formula, symmetry, system, experiment, theory, remark, result
Ti-In-Al compound Ti2InAl, "I-4m2, tetragonal", -, -, WC, -, formation energy per atom -0.26 eV atom⁻¹
La4O4Se3, "Amm2, orthorhombic", -2.4% equibiaxial strain in (010), "unstrained La4O4Se3 (Amm2): band gap 1.9 eV (powder, diffuse reflectance)", DFT (PBEsol), -, calculated Eg (direct) 1.013 eV
BiIn2O8Sb, "Immm, orthorhombic", -, -, DFT (PBEsol), -, calculated band gap 0.00 eV
Ni-Pd-In compound Ni3PdIn8, "Pm-3m, cubic", -, -, hybrid DFT (HSE06), without LO-TO splitting, maximum zone-center phonon frequency (no LO-TO splitting) 187 cm-1